Compound  Space group  System  Method  Remark  Result  experimental value
Ag2CuAsS4  No. 82  -  DFT-r2SCAN  -  ΔE_f -0.19 eV per atom  -
NiMnAl2O6  No. 2  -  r2SCAN+U  the magnetic order is undecided  largest atomic magnetic moment 2.54 μB; magnetic polarization J 0.00 T; ferromagnetic stabilization energy relative to the lowest competing magnetic order -48.6 meV per magnetic atom  -
Ni3Sn-type UPt3  -  -  DFT-r2SCAN  -  mean atomic volume 17.8 Å3/atom  volume 17.62 Å³/atom (diffraction)
Li3Ga2C3  No. 164  -  r2SCAN+rVV10  -  ΔE_f -0.15 eV per atom  -
CsSc3Zr4N8  No. 156  -  DFT-r2SCAN  -  shear modulus G 108 GPa; Young's modulus of elasticity 270 GPa  -
Ti4NiCd4  I4/mmm  (301) surface  DFT-r2SCAN  -  E_vac − E_F 4.24 eV  -
Zn4PS2Br  Pmn21  -  DFT-r2SCAN  -  ΔE_f -0.76 eV per atom  -
KDyTe2  No. 166  H in an interstitial position  the study of a defect (r2SCAN+rVV10, against HSE06's band edges)  -  defect formation enthalpy at mid-gap E_F under the growth conditions most favourable to the defect 1.92 eV; ΔE_form(H_i, q = +1) at the VBM 1.17 eV  -
Nb16Sn5C12(0001) slab  No. 187  -  r2SCAN+rVV10  -  surface energy σ 0.43 J m⁻²  -
ScClF2  No. 63  -  G0W0 from r2SCAN  -  calculated direct–fundamental quasiparticle gap difference (G₀W₀, electron–hole interaction neglected) 0.08 eV  -
Zn2Al2Se5  No. 9  As-for-Se substitution  r2SCAN, against HSE06's band edges  -  donor energy level below the bottom of the conduction band 2.11 eV; acceptor ionisation energy (E_A − E_V) 1.35 eV; depth of the deepest CTL from the closest band edge 1.35 eV; defect-related photoluminescence (PL) peak energy 1.03 eV; defect capture barrier E_b (classical) 0.45 eV  -
Fe3Sn4(510) slab  No. 12  -  DFT-r2SCAN  -  surface energy σ 0.99 J m⁻²  -